Task: estimate the r²SCAN result for YLuSc2O6 [P-3m1].
Answer: electron band mass 0.90 m_e

Task: estimate the r2SCAN+D4 result for monoclinic Bi2S3 [P21/m, No. 11] (lattice fixed to that of Bi2Se3) (remark: doubtful).
Answer: electron band mass 0.25 m_e
Experiment gives Bi2S3 (Pnma) an electron mass of 0.76 m_e (polycrystal, 3.4e+19 carriers per cm³, 295 K).

Task: estimate the GGA-PBEsol result for Rb2SrSn2S4 [C2/m].
Answer: electron band mass 0.39 m_e

Q: What does r2SCAN+D3(BJ) give for monoclinic C2H6Cd [P21/c, No. 14] (lattice fixed to that of C2H6Zn)?
A: The electron band mass is 1.98 m_e.

Q: What does TPSS give for trigonal Li14P2N6O3 [P-3, No. 147] (under biaxial strain of -2.4% in the (0001) plane) (remark: doubtful)?
A: The electron band mass is 0.68 m_e.

Q: What does r²SCAN give for monoclinic MgCd5S3Te3 [Cm, No. 8]?
A: The electron band mass is 0.14 m_e.

Q: What does rVV10 give for monoclinic C6F6 [P21/c, No. 14]?
A: The electron band mass is 0.67 m_e.

Task: estimate the GGA-PBEsol result for Pb3Cd2S5 [I4/mmm].
Answer: electron band mass 0.24 m_e